Sc3GaC (Pm-3m): theory against experiment

Lattice constant a: calculated: GGA-PBE 4.483 Å; GGA-PBEsol 4.434 Å | measured: 4.47 Å (powder)